Within SevenNet-l3i5 (machine-learned potential), Sn3GeSi2 in P3m1 (remark: without LO-TO splitting) is found to have a highest optical phonon frequency at Γ of 335 cm^-1.
Within DFT (r2SCAN), MnHg in Pm$\bar{3}$m (on the lattice of MnPd) (remark: without LO-TO splitting) is found to have a highest optical phonon frequency at Γ of 217 cm^-1.
silicon dioxide in Imma (-0.8% biaxial strain in the (100) plane) was studied in non-SCC DFTB (tight binding) (remark: without LO-TO splitting), where its highest optical phonon frequency at Γ equals 1273 cm^-1. As measured, unstrained SiO2 (P42/mnm) has a highest zone-centre phonon of 966.2 cm⁻¹ (Raman).
Within PET-OMat-S (machine-learned potential), CsLaSn$_{2}$S$_{6}$ in P4/mmm (remark: without LO-TO splitting) is found to have a highest optical phonon frequency at Γ of 303 cm^-1.
NiO in Fm-3m was studied in PET-OMat-S (machine-learned potential) (remark: not the ground state; without LO-TO splitting), where its highest optical phonon frequency at Γ equals 328 cm^-1. Measurements on it find a highest zone-centre phonon of 399 cm⁻¹ (at room temperature, by infrared reflectivity, on a single crystal).
Within r2SCAN+D3(BJ), CdSnO$_{2}$ in P4mm (at 2 GPa) (remark: without LO-TO splitting) is found to have a highest optical phonon frequency at Γ of 505 cm^-1.
Within DFT (PBEsol), ordered ZnS$_{0.5}$Te$_{0.5}$ in R3m (+0.8% biaxial strain in the (0001) plane) (remark: without LO-TO splitting) is found to have a highest optical phonon frequency at Γ of 296 cm^-1.
Within DFT (r2SCAN), RhAl$_{3}$ in P4/mmm (remark: without LO-TO splitting) is found to have a highest optical phonon frequency at Γ of 322 cm^-1.